PBEsol run on CoIn2 (Fddd), (010) surface, 7.0 Å film finished: mean nearest-neighbour (NN) spacing = 2.545 angstrom, film thickness t from the outermost nuclear positions = 6.166 angstrom, shortest nearest-neighbor distance = 2.444 angstrom
HSE06 run on Hf1 Nb2 Sn1 (010) (P2_1/m), thickness t = 7.2 Å (remark: doubtful: it includes the strain energy of another functional's geometry) finished: surface energy σ = 2.2 J/m²
AM05 run on Au5 In2 (001) (C2/c), thickness t = 11.3 Å finished: electronic DOS in a window of about ±0.2 eV centered on the Fermi energy = 0.323 states/eV per atom
PBEsol run on MnIr5 (Cmmm) finished: electronic DOS in a window of about ±0.2 eV centered on the Fermi energy = 0.840 states/eV per atom, spin polarization near the Fermi level = 22.77 %, G_VRH = 224.7 GPa, isotropic Young's modulus in the Voigt–Reuss–Hill (VRH) scheme = 552.8 GPa, maximum atom-resolved spin moment = 2.334 Bohr magnetons, polycrystalline Poisson's ratio ν (Hill average) = 0.230
PBEsol run on Ca1 Pt2 Y1 (110) (P4/mmm), thickness t = 9.8 Å finished: surface energy σ = 1.0 J/m²
r2SCAN run on Ge2 Si3 Sn3 (Pmm2), point defect Sn_{Ge}^× (site 1 of 2), 32-atom host supercell finished: average outward breathing displacement of the defect's nearest neighbours = 0.127 angstrom, largest displacement of a host atom = 0.148 angstrom
PET-MAD-S 1.6 (machine-learned potential) run on Pb3 S1 Se5 Sn2 (C2/m) finished: volume per atom = 29 Å^3/atom
vdW-DF2 run on Cd3 S3 Te2 Zn2 (Cm) (remark: doubtful) finished: hole effective mass (harmonic mean over directions) = 0.164 m_e
PBEsol run on NaCl-type CuO finished: electronic DOS in a window of about ±0.4 eV centered on the Fermi energy = 0.718 states/eV per atom, G_VRH = 40.31 GPa, isotropic Young's modulus in the Voigt–Reuss–Hill (VRH) scheme = 113.5 GPa, C11 = 247.3 GPa, C12 = 186.1 GPa, C44 = 48.48 GPa [measured: CuO (C2/c): shear modulus = 47 GPa (polycrystal, measured elastic data extrapolated to full density), Young's modulus = 125 GPa (polycrystal, measured elastic data extrapolated to full density)]
PBEsol run on Au2 In1 La3 Mg3 (P-62m) finished: ΔEf = -0.5 eV/atom
r2SCAN run on Al5 Ga1 Sb6 (Pmm2) finished: a-axis length = 4.367 angstrom, b lattice parameter = 13.10 angstrom, unit-cell parameter c = 6.161 angstrom
EAM (force field) run on Fe2 Pd1 Pt1 (110) (P4/mmm), thickness t = 9.5 Å finished: surface energy σ = 2.2 J/m²
r2SCAN run on Ru2 Si1 W1 (110) (P4/mmm), thickness t = 8.1 Å finished: mean nearest-neighbour (NN) spacing = 2.494 angstrom, film thickness t from the outermost nuclear positions = 6.407 angstrom, shortest nearest-neighbor distance = 2.411 angstrom
HSE06 run on Pd13 Sn2 (010) (P-1), thickness t = 11.9 Å finished: work function = 4.8 eV
PBEsol run on Ba1 Ge2 Pd1 Si1 (I4mm) (remark: without LO-TO splitting) finished: highest Γ-point phonon frequency = 283 cm⁻¹
WC run on Pb3CdS2Te2 (Pm), Ag substituting for Cd, 1 in 4 (remark: doubtful: it includes the strain energy of another functional's geometry) finished: substitutional energy = 0.9 eV